Computed values

In substituting for Pd (next to 6 Pd and 6 Pt) in Pt5Pd3 (space group P2/m) (8.33% In) was studied in DFT (LDA), where its cell parameter a equals 5.509 angstrom, its length of lattice vector b equals 2.741 angstrom, its cell length c equals 7.789 angstrom, its mean dopant–neighbour distance over the 12 closest atoms equals 2.759 angstrom and its change in cell volume per atom equals 0.892 %. monoclinic zirconium platinum silicide ZrPt3Si4 (space group Pm) was studied in DFT (r2SCAN), where its cell parameter a equals 5.703 angstrom, its length of lattice vector b equals 3.646 angstrom and its cell length c equals 6.246 angstrom. A Ti-for-Zr substitution in hexagonal zirconium tantalum nitride ZrTaN2 (space group P-6m2) (1 out of 9) was studied in DFT-PBEsol, where its cell parameter a equals 3.028 angstrom, its cell length c equals 5.507 angstrom, its mean dopant–neighbour distance over the 6 closest atoms equals 2.226 angstrom and its change in cell volume per atom equals -1.049 %. Within DFT (r2SCAN), a N-for-O substitution (site 1 of 3) in orthorhombic HfGe3O8 (space group Cmmm) (12.5% N-doped) is found to have a cell parameter a of 6.364 angstrom, a length of lattice vector b of 6.493 angstrom, a cell length c of 5.979 angstrom, a mean dopant–neighbour distance over the 3 closest atoms of 1.970 angstrom and a change in cell volume per atom of 1.689 %. Within DFT (r2SCAN), Mg substituting for Al (site 2 of 2) in LaAlO3 (space group Cmcm) (1 in 6) is found to have a cell parameter a of 12.37 angstrom, a length of lattice vector b of 7.040 angstrom, a cell length c of 10.23 angstrom, a mean dopant–neighbour distance over the 4 closest atoms of 1.931 angstrom and a change in cell volume per atom of 0.482 %. A sheet of SnSiS2Te2 was studied in DFT-PBE, where its cell parameter a equals 3.566 angstrom, its length of lattice vector b equals 6.772 angstrom, its mean NN distance equals 2.515 angstrom, its thickness between the outermost atoms equals 3.195 angstrom and its average bond length from Te to its 3 closest atoms equals 2.849 angstrom. When ScAl (Pm-3m) is measured, a = 3.45 Å (CsCl type, 298 K). B2 ScAl was studied in DFT-PBEsol, where its cell parameter a equals 3.344 angstrom, its volumetric mass density equals 3.193 g/cm³, its mean NN distance equals 2.896 angstrom and its average bond length from Al to its 8 closest atoms equals 2.896 angstrom. Within DFT-PBEsol, SrCuNiAs2 (space group I-4m2) is found to have a cell parameter a of 4.132 angstrom and a cell length c of 10.28 angstrom. Within DFT-PBEsol, Al substituting for Zn (site 5 of 5) in HgZn5S3Se3 (space group P3m1) (6.67% Al) is found to have a cell parameter a of 3.952 angstrom, a cell length c of 19.54 angstrom, a mean dopant–neighbour distance over the 4 closest atoms of 2.421 angstrom and a change in cell volume per atom of 1.272 %. Within DFT-PBEsol, an O-for-Cl substitution in hexagonal Mg2PCl (space group P-6m2) (1 out of 8) is found to have a cell parameter a of 4.432 angstrom, a cell length c of 5.143 angstrom, a mean dopant–neighbour distance over the 5 closest atoms of 2.141 angstrom and a change in cell volume per atom of -2.527 %. A Hf-for-Ti substitution in rocksalt TiN (space group Fm-3m) (1 out of 16) was studied in DFT-PBE, where its cell parameter a equals 4.272 angstrom, its mean dopant–neighbour distance over the 6 closest atoms equals 2.169 angstrom and its change in cell volume per atom equals 1.647 %. Experimentally, NiSbSe (P213) has a = 6.087 Å (diffraction). Within DFT-PBEsol, ullmannite-type NiSbSe is found to have a cell parameter a of 6.028 angstrom. Within DFT-PBEsol, an In-for-Ge substitution in hexagonal ordered Ge1.5Si1.5N4 (space group P-6) (1 out of 6) is found to have a cell parameter a of 7.936 angstrom, a cell length c of 3.033 angstrom, a mean dopant–neighbour distance over the 4 closest atoms of 2.032 angstrom and a change in cell volume per atom of 3.172 %. A Sc-for-Ta substitution in orthorhombic Ti-Ta-Al compound TiTaAl4 (space group Amm2) (1 out of 6) was studied in DFT-PBE, where its cell parameter a equals 4.017 angstrom, its length of lattice vector b equals 3.943 angstrom, its cell length c equals 12.27 angstrom, its mean dopant–neighbour distance over the 12 closest atoms equals 2.881 angstrom and its change in cell volume per atom equals 0.857 %. An ultrathin sheet of BiSbSeTe2 was studied in DFT-PBEsol, where its cell parameter a equals 4.203 angstrom, its length of lattice vector b equals 7.296 angstrom and its thickness between the outermost atoms equals 7.148 angstrom. Within DFT-PBEsol, orthorhombic Ba-Sn compound Ba5Sn3 (space group Fmmm) is found to have a cell parameter a of 12.55 angstrom, a length of lattice vector b of 12.55 angstrom and a cell length c of 16.90 angstrom. Within DFT (r2SCAN), Nb substituting for Ta in Ta (space group Im-3m) (1 in 32) is found to have a cell parameter a of 3.308 angstrom, a mean dopant–neighbour distance over the 8 closest atoms of 2.854 angstrom and a change in cell volume per atom of -0.024 %. rhombohedral PtSiCSn (space group R3m) was studied in rev-vdW-DF2, where its cell parameter a equals 3.296 angstrom and its cell length c equals 41.83 angstrom. Within DFT (LDA), S substituting for C (next to 3 Nb and 2 Ta) in TaNbC2 (space group P-6m2) (1 in 16) is found to have a cell parameter a of 3.695 angstrom, a cell length c of 4.412 angstrom, a mean dopant–neighbour distance over the 5 closest atoms of 2.320 angstrom and a change in cell volume per atom of 2.498 %. An Al-for-Zn substitution (site 1 of 2) in rhombohedral cadmium zinc indium oxide CdZn2In2O6 (space group R3m) (1 out of 8) was studied in DFT-PBE, where its cell parameter a equals 3.481 angstrom, its cell length c equals 43.65 angstrom, its mean dopant–neighbour distance over the 4 closest atoms equals 1.832 angstrom and its change in cell volume per atom equals -0.701 %. trigonal barium cadmium aluminum silicide BaCdAlSi2 (space group P3m1) was studied in DFT-PBE, where its cell parameter a equals 4.371 angstrom and its cell length c equals 7.861 angstrom. Br substituting for Se in MgCdSSe (space group Pmm2) (1 in 8) was studied in DFT-PBEsol, where its cell parameter a equals 4.165 angstrom, its length of lattice vector b equals 4.205 angstrom, its cell length c equals 5.877 angstrom, its mean dopant–neighbour distance over the 4 closest atoms equals 2.811 angstrom and its change in cell volume per atom equals 1.782 %. A Sb-for-Sn substitution (site 2 of 2) in orthorhombic Nb-Sn compound NbSn2 (space group Fddd) (4.17% Sb-doped) was studied in DFT-PBEsol, where its cell parameter a equals 5.619 angstrom, its length of lattice vector b equals 9.811 angstrom, its cell length c equals 19.06 angstrom, its mean dopant–neighbour distance over the 15 closest atoms equals 3.352 angstrom and its change in cell volume per atom equals -0.134 %. A N-for-O substitution (next to 4 Zn) in trigonal ordered Cd0.5Zn0.5O (space group P3m1) (1 out of 16) was studied in DFT (r2SCAN), where its cell parameter a equals 3.388 angstrom, its cell length c equals 11.31 angstrom, its mean dopant–neighbour distance over the 4 closest atoms equals 1.985 angstrom and its change in cell volume per atom equals -0.088 %. When Cs2PdC2 (P-3m1) is measured, a = 5.633 Å (X-ray powder diffraction). Within DFT (r2SCAN), trigonal cesium palladium carbide Cs2PdC2 (space group P-3m1) is found to have a cell parameter a of 5.674 angstrom and a cell length c of 5.285 angstrom. In experiments on Sr2MgWO6 (I4/m), a = 5.588, c = 7.945 Å (295 K, powder diffraction). Within DFT (LDA), tetragonal Sr2MgWO6 is found to have a cell parameter a of 5.497 angstrom and a cell length c of 7.902 angstrom. A Nb-for-Ti substitution in trigonal titanium tantalum aluminum carbide TiTaAlC (space group P-3m1) (25% Nb-doped) was studied in DFT-PBEsol, where its cell parameter a equals 3.054 angstrom, its cell length c equals 13.82 angstrom, its mean dopant–neighbour distance over the 3 closest atoms equals 2.175 angstrom and its change in cell volume per atom equals 0.321 %. monoclinic Al7P3As4 (space group C2) was studied in DFT-PBE, where its cell parameter a equals 12.59 angstrom, its length of lattice vector b equals 5.635 angstrom, its cell length c equals 8.908 angstrom, its volumetric mass density equals 3.087 g/cm³, its mean NN distance equals 2.415 angstrom and its β (conventional cell) equals 98.16 °. Cu2TeSe (space group P-6m2) was studied in DFT-PBE, where its cell parameter a equals 4.052 angstrom, its cell length c equals 5.363 angstrom, its volumetric mass density equals 7.265 g/cm³, its mean NN distance equals 2.640 angstrom and its minimum atomic pair distance r_min equals 2.583 angstrom. As measured, ZrC (Fm-3m) has a = 4.689 Å (NaCl type) and a density of 6.63 g/cm³ (NaCl type, theoretical density). rock-salt ZrC (space group Fm-3m) was studied in DFT-PBEsol, where its cell parameter a equals 4.669 angstrom, its volumetric mass density equals 6.739 g/cm³, its mean NN distance equals 2.334 angstrom and its average bond length from Zr to its 6 closest atoms equals 2.334 angstrom. Within DFT-PBE, a Co-for-Si substitution (site 4 of 7) in rhombohedral ordered Sn0.125Si0.875 (space group R3m) (biaxial ε_∥ = +1% on (0001), 3.57% Co) is found to have a cell parameter a of 4.004 angstrom, a cell length c of 38.50 angstrom, a mean dopant–neighbour distance over the 4 closest atoms of 2.260 angstrom and a change in cell volume per atom of -0.956 %. When SrCO3 (Pnma) is measured, a = 5.997, b = 5.09, c = 8.358 Å (diffraction, on the paper's own axes) and the density is 3.785 g/cm³ (orthorhombic). Within DFT-PBE, strontianite (SrCO3) (space group Pnma) is found to have a cell parameter a of 6.139 angstrom, a length of lattice vector b of 5.166 angstrom, a cell length c of 8.502 angstrom, a volumetric mass density of 3.637 g/cm³, a mean NN distance of 1.559 angstrom and a minimum atomic pair distance r_min of 1.298 angstrom.